First-principles data

## WZ InP(11$\bar{2}$0) surface, film thickness 6.3 Å
vdW-DF-cx results
calculated smallest direct gap: 1.587 eV
expt.: InP (P63mc): band gap 1.42 eV (nanostructure, 300 K, photoluminescence)